{"formula": "smithsonite (ZnCO3)", "xc": "BLYP, Reuss's bound, as under hydrostatic pressure", "incompressibility [GPa]": 101, "measured": "bulk modulus 124 GPa (compression equation of state)"}
{"formula": "samarium niobium oxide SmNbO4", "sg": "C2/c", "xc": "revPBE+D3", "E_f [eV/atom]": -3.07}
{"formula": "CrSb2", "sg": "Pnnm", "xc": "DFT-r2SCAN", "E_f [eV/atom]": -0.09}
{"formula": "alpha-TaBiO4", "xc": "HSE06, corrected for spin-orbit coupling", "calculated energy band gap [eV]": 4.26, "measured": "TaBiO4 (P-1): band gap 3.06 eV (powder, UV-vis diffuse reflectance)"}
{"formula": "zinc-blende InSb", "sg": "F-43m", "xc": "r2SCAN+D3", "transverse optical phonon frequency at the Γ point [cm-1]": 178, "measured": "zone-centre TO phonon 185 cm⁻¹ (zincblende, k = 0)"}
{"formula": "Mn2CaO4 marokite", "xc": "vdW-DF2", "volume [Å³ per atom]": 11.8, "measured": "volume 10.84 Å³/atom (280 K, diffraction)"}
{"formula": "CdSb", "sg": "Pbca", "xc": "r2SCAN+rVV10, corrected for spin-orbit coupling", "calculated energy band gap [eV]": 0.31, "measured": "band gap 0.45 eV (300 K, quoted from Ermanis and Miller)"}
{"formula": "wurtzite CdS", "sg": "P63mc", "xc": "DFT (LDA)", "G (polycrystalline average) [GPa]": 18.3, "isotropic Young's modulus [GPa]": 50.5, "aggregate Poisson's ratio": 0.376, "C11 [GPa]": 93.6, "C12 [GPa]": 58.2, "C13 [GPa]": 50.6, "measured": "shear modulus 15 GPa (hexagonal, 293 K, polycrystal average from single-crystal data), Young's modulus 42 GPa, Poisson's ratio 0.364 (isotropic average of measured elastic constants), C11 90.7 GPa, C12 53.2 GPa (hexagonal, single crystal, constant electric field), C13 47.9 GPa (hexagonal, single crystal, 293 K, ultrasonic)"}
{"formula": "double perovskite Ba2MgWO6", "sg": "Fm-3m", "xc": "r2SCAN+D4", "a [Å]": 8.094, "measured": "a = 8.101 Å (single crystal, 100 K, single-crystal X-ray diffraction)"}
{"formula": "LuNiC2", "sg": "Amm2", "xc": "optB88-vdW", "a [Å]": 3.456, "b [Å]": 4.481, "unit-cell edge length c [Å]": 5.972, "measured": "a = 3.451, b = 4.479, c = 5.986 Å (single crystal, 298 K, single-crystal XRD, on the paper's own axes)"}
{"formula": "K2SO4", "sg": "Pnma", "xc": "r2SCAN+rVV10", "calculated smallest direct band-gap energy E_g,dir [eV]": 6.37}
{"formula": "rock-salt CaS", "sg": "Fm-3m", "xc": "DFT-PBEsol", "remark": "of the electrons alone, at long wavelengths", "refractive index n": 2.28, "birefringence": 0.000}
{"formula": "Ruddlesden-Popper Zr2Ba3S7", "sg": "P42/mnm", "xc": "HSEsol", "calculated smallest direct band-gap energy E_g,dir [eV]": 1.61, "measured": "band gap 1.28 eV (single crystal, 295 K, photoluminescence peak)"}
{"formula": "Nowotny–Juza ZnLiP", "xc": "DFT-PBEsol", "a [Å]": 5.669, "measured": "a = 5.779 Å (MgAgAs type)"}
{"formula": "A15 Mo3Si", "sg": "Pm-3n", "xc": "PBE+D3", "incompressibility [GPa]": 268}
{"formula": "Ho-Ir compound HoIr2", "sg": "Fd-3m", "xc": "rVV10", "volume [Å³ per atom]": 18.5, "measured": "volume 17.51 Å³/atom (diffraction)"}